Calculated properties

| Compound | Symmetry | Case | Method | Remark | Result | measured |
|---|---|---|---|---|---|---|
| B2 TiRu | Pm-3m | - | PW91 | - | DOS near EF (about ±0.2 eV) 0.277 states/eV per atom; ⟨vF⟩ 6.331 10⁵ m/s | - |
| CuZn | Pm-3m | on the lattice of AuZn | r2SCAN | without LO-TO splitting | top zone-centre optical mode 110 cm-1 | - |
| Al2Ru | Fm-3m, no. 225 | - | PET-OMat-S (machine-learned potential) | - | VRH shear modulus G 34.79 GPa; E_Hill 95.69 GPa; elastic modulus C11 176.0 GPa; elastic modulus C12 103.7 GPa; elastic modulus C44 33.90 GPa; νH 0.375 | - |
| β-Si3N4 | P63/m, no. 176 | (0001) in-plane biaxial strain of +1% | GFN1-xTB (tight binding) | - | volume per atom 11 Å³/atom | unstrained Si3N4 (P63/m): volume 10.39 Å³/atom (200 K, diffraction) |
| GaBNAs | P-6m2, no. 187 | - | PET-OMat-S+D3(BJ) (machine-learned potential) | - | formation energy 0.2 eV atom⁻¹ | - |
| Cu3PAs | Pmm2, no. 25 | - | r²SCAN+D3(BJ) | doubtful: it includes the strain energy of another functional's geometry | formation energy 0.1 eV atom⁻¹ | - |
| GeSe2 | Fdd2 | - | r2SCAN | doubtful | harmonic average of the effective mass of holes over crystal directions 1.789 mₑ | - |
| K2PtC2 | P-3m1 | +4.5% biaxial strain in the (11-20) plane, other dimensions held | PBEsol | - | E_strain 49.66 meV atom⁻¹; mean in-plane stress σ∥ (positive = tensile) 7.224 GPa | - |
| MgZnO2 | R-3m | +3% uniaxial strain along [0001] | rigid-ion Morse (force field) | - | volume per atom 9 Å³/atom | - |
| ZnSiCl6 | P-3, no. 147 | - | AM05 | doubtful: it includes the strain energy of another functional's geometry | formation energy -1.0 eV atom⁻¹ | - |
| wurtzite BeO | P63mc, no. 186 | - | PBE | - | lowest zone-center optical phonon frequency (negative if imaginary) 327.3 cm-1; mean high-frequency relative permittivity 3.095 | electronic permittivity 2.95 (square of refractive index) |
| Ba6ZrSnO2 | P4/mmm, no. 123 | - | SevenNet-0 (machine-learned potential) | - | formation energy -1.1 eV atom⁻¹ | - |
| CdSiAsBr | P3m1, no. 156 | - | rev-vdW-DF2 | doubtful: the average over energy may be far from the value at the Fermi level itself, and can even change the other way | DOS near EF (about ±0.2 eV) 0.158 states/eV per atom | - |
| Pd3Ni3GeSi2 | P-6, no. 174 | - | PBEsol | - | a-axis length 6.150 Å; c-axis lattice parameter 3.462 Å; ρ_calc 9.139 g/cm³; ⟨dNN⟩ 2.368 Å; distance from silicon to the closest atom in its first coordination shell 2.317 Å; longest Si–X distance (X = first-shell neighbor) 2.495 Å | - |
| BeSO4 | I-4, no. 82 | uniaxially strained by -1% along [110] | HSE06+D3(BJ) | - | calculated minimum direct band gap 9.240 eV | - |
| RbK2Mn2F7 | I4/mmm, no. 139 | (001) in-plane biaxial strain of +0.5% | r2SCAN | not the ground state | net magnetization 0.8 Bohr magnetons per atom | - |
| Ru3Co | Pmm2, no. 25 | - | PBEsol | - | ρ_calc 11.94 g/cm³; ⟨dNN⟩ 2.566 Å; a-axis length 2.659 Å; b 4.153 Å; c-axis lattice parameter 4.560 Å; average distance from the Co site to its 12 nearest neighbors 2.604 Å | - |
| W3Pt | Cmmm | at 4.5 GPa | PBEsol | - | DOS near EF (about ±0.2 eV) 0.541 states/eV per atom; ⟨vF⟩ 5.704 10⁵ m/s | - |
| Ba2TiSnO6 | Fm-3m, no. 225 | - | MACE-MPA-0 (machine-learned potential) | - | volume per atom 14 Å³/atom | - |
| SnGeSi2O8 | Cmm2 | -1% biaxial strain in the (001) plane | PBEsol | - | harmonic average of the effective mass of holes over crystal directions 1.355 mₑ; E_strain 2.594 meV atom⁻¹; mean in-plane stress σ∥ (positive = tensile) -4.314 GPa | - |
| D019 Ti3Ga | P63/mmc | -0.75% biaxial strain in the (0001) plane | PBEsol | - | lowest zone-center optical phonon frequency (negative if imaginary) 135.7 cm-1 | - |
| L12 TiPd3 | - | - | PET-OMat-S (machine-learned potential) | - | longitudinal sound velocity vl (polycrystalline) 5.283 km s⁻¹; S-wave velocity of the polycrystalline material 2.912 km s⁻¹; Debye temperature ΘD from the average sound velocity 391.0 K | - |
| NdCo3NiC | P6/mmm | - | PBE | - | formation energy -0.1 eV atom⁻¹ | - |
| YCrO3 | Pm-3m, no. 221 | - | PBEsol | not the ground state | highest spin magnetic moment among all atomic sites 2.580 Bohr magnetons | YCrO3 (orthorhombic perovskite, Pnma): ordered moment 3 μB (for Cr, neutron diffraction) |